Calculated properties

Task: estimate the r2SCAN result for hexagonal-diamond Ge (space group P6$_{3}$/mmc, #194) (+0.8% uniaxial deformation along [11-20]).
Answer: mean atomic volume 23 Å³ per atom
As measured, unstrained Ge (Fd-3m) has a volume of 22.63 Å³/atom (298 K, diffraction).

Q: What does PBE give for NaBiTe$_{2}$ (sodium bismuth telluride) (space group R3m, #160) (remark: doubtful: it includes the strain energy of another functional's geometry)?
A: The formation energy per atom is -0.4 eV atom⁻¹.

Q: What does LDA give for Cs$_{2}$Ni$_{3}$P$_{2}$I$_{2}$ (space group Fmm2, #42) (at 0.5 GPa)?
A: The mean atomic volume is 25 Å³ per atom.

Task: estimate the PBE result for Ba3Ti2SnO9 (space group Amm2) (+1.6% uniaxial strain along [001]).
Answer: maximum first-shell Ti–neighbour separation r$_{max}$ 2.234 Å and strain averaged over the two transverse directions -0.183 %